First-principles data

Formula	Symmetry	Theory	Result	measured
La₂ScRh₄Ga₃ intermetallic	P-4m2, no. 115	r2SCAN meta-GGA	mean Bader charge (La) 1.55 e; mean Bader charge (Sc) 1.48 e; mean Bader charge (Rh) -1.18 e; mean Bader charge (Ga) 0.04 e	-
C₅H₅Ag₂Cl₂NS	P2₁/c, no. 14	r2SCAN+rVV10	nearest neighbours (N–H) 1.03 Å; nearest neighbours (C–H) 1.08 Å; nearest neighbours (C–C) 1.37 Å; nearest neighbours (C–S) 1.73 Å; nearest neighbours (H–Cl) 2.22 Å; nearest neighbours (Ag–S) 2.46 Å	-
Ba2BiScO5	Cmc21	r2SCAN meta-GGA	hole mass (along c) 6.1 m_e; hole mass (along a) 6.2 m_e; hole mass (along b) 9.4 m_e	-
lithium gallium aluminum oxide (Li₃GaAl₂O₆)	C2/m, no. 12	HSE06 hybrid DFT	calculated least direct gap 7.47 eV; calculated band gap with spin-orbit coupling 7.19 eV	-
Ti₆Co₅Pd intermetallic	Immm, no. 71	r2SCAN meta-GGA	mean Bader basin volume (Ti) 10.0 Å³; mean Bader basin volume (Co) 16.9 Å³; mean Bader basin volume (Pd) 20.8 Å³	-
Rh₅IrPt₂ intermetallic	I4/mmm, no. 139	r2SCAN meta-GGA	plasma frequency 7.25 eV; rms Fermi velocity 4.97 ×10⁵ m/s; resistivity times mean free path 5.00 ×10⁻¹⁶ Ω m²; lowest plasma frequency 6.60 eV; highest plasma frequency 7.55 eV; resistivity times mean free path along best axis 4.60 ×10⁻¹⁶ Ω m²	-
SrMgPt intermetallic	Pnma, no. 62	r2SCAN meta-GGA	quadrupole coupling size (Mg) 0.382 MHz; highest NQR line (Mg) 0.113 MHz	-
silver cobalt indium fluoride (AgCoInF₆)	P-31c, no. 163	r2SCAN+U	field gradient Vzz (In) 6.32 ×10²¹ V/m²; field gradient's asymmetry (In) 0.00; quadrupole coupling size (In) 118 MHz; highest NQR line (In) 19.7 MHz; field gradient Vzz (F) -7.39 ×10²¹ V/m²; field gradient's asymmetry (F) 0.60	-
La₃Pd₄Zn₇ intermetallic	C2/m, no. 12	r2SCAN meta-GGA	elastic constant (C11) 139 GPa; elastic constant (C12) 70.1 GPa; elastic constant (C13) 61.0 GPa; elastic constant (C22) 127 GPa; elastic constant (C23) 80.0 GPa; elastic constant (C33) 115 GPa	-
Pd₆PtBi intermetallic	P4/mmm, no. 123	r2SCAN meta-GGA	interband ε2 (3 eV) 14; interband ε2 (5 eV) 5.6	-
BaSrZnGa intermetallic	F-43m, no. 216	r2SCAN meta-GGA	interband ε2 (3 eV) 4.3; interband ε2 (5 eV) 4.4	-
BeGeP₂	I-42d, no. 122	r2SCAN with spin–orbit coupling	valence split off energy 0.079 eV; valence spin splitting 0.00 meV; conduction spin splitting 0.00 meV	-
Mg2Rh3Al5	C2/c	r2SCAN meta-GGA	field gradient Vzz (Mg) 1.18 ×10²¹ V/m²; field gradient's asymmetry (Mg) 0.53; quadrupole coupling size (Mg) 5.70 MHz; highest NQR line (Mg) 1.63 MHz	-
YMnIr intermetallic	Imma, no. 74	r2SCAN meta-GGA	interband ε2 (0.5 eV) 48; interband ε2 (0.75 eV) 36; interband ε2 (1 eV) 36; interband ε2 (1.25 eV) 32; interband ε2 (1.5 eV) 25; interband ε2 (2 eV) 20	-
iron titanium sulfide (FeTi₆S₁₂)	C2/m, no. 12	r2SCAN meta-GGA	volume 18.6 Å³/atom	-
nickel manganese bromide (NiMn₅Br₁₂)	C2/m, no. 12	r2SCAN+U+rVV10 shifted to the HSE06 gap	refractive index at long wavelengths 1.95; electronic permittivity 3.81; refractive index at 589 nm 2.00; birefringence at long wavelengths 0.048; birefringence at 589 nm 0.054; Abbe number 28	-
potassium lanthanum titanium oxide (KLaTi₂O₆)	C2/c, no. 15	HSE06 hybrid DFT	calculated least direct gap 5.89 eV; calculated band gap with spin-orbit coupling 5.80 eV	-
cesium uranium chloride (Cs₃UCl₆)	P2₁/c, no. 14	r2SCAN+U	sizes of spin moments (with spin-orbit coupling, U) 2.61 μB; net spin moment (with spin-orbit coupling) 2.90 μB per formula unit	-
SrAu2Al	Pnma	r2SCAN meta-GGA	absorption of a small sphere in water (400 to 700 nm) 26 μm²/μm³; absorption of a small sphere in water (700 to 1350 nm) 5.3 μm²/μm³	-
C6H11N3O3	P21	r2SCAN+rVV10	electron effective mass 3.10 m_e	-
thallium samarium telluride (Tl₉SmTe₆)	I4/m, no. 87	r2SCAN+rVV10	elastic constant (C16) 1.2 GPa	-
barium zinc silicide (Ba₂Zn₅Si₃)	P4mm, no. 99	r2SCAN meta-GGA	calculated band gap 0.00 eV	-
RhPd intermetallic	R-3m, no. 166	r2SCAN meta-GGA	shear modulus 86.1 GPa; Young's modulus 229 GPa; Poisson ratio 0.33; density 12.1 g/cm³; hydrostatic bulk modulus 226 GPa; universal anisotropy index 0.62	Rh0.5Pd0.5 (fcc solid solution, Fm-3m): bulk modulus = 223 GPa (300 K, synchrotron XRD in diamond anvil cell)
Cu₂AsF₆	C2/c, no. 15	r2SCAN+rVV10	nearest neighbours (As–F) 1.74 Å; nearest neighbours (Cu–F) 1.91 Å	-